Calculated properties

PET-OMat-S (machine-learned potential) gives trigonal WMo₂ (P3̄m1) (-1.5% uniaxial deformation along [0001]) an average volume per atom of 15.8 Å³/atom.
MS2 gives orthorhombic FeB (Pnma) a N(E) within ~0.2 eV of EF of 0.543 states/eV per atom, a DOS spin polarization near EF of -61.80 % and a maximum local spin moment of 1.221 μB. In the lab, it shows an ordered moment of 1.1 μB (for Fe, 4 K, magnetisation).
LDA predicts that orthorhombic SnSi₃ (Fmm2) (+1% uniaxial deformation along [001]) has an average volume per atom of 23.9 Å³/atom.
SCAN gives L12 LuGa₃ an average volume per atom of 17.7 Å³/atom. In the lab, LuGa3 (Pm-3m) shows a volume of 18.11 Å³/atom (diffraction).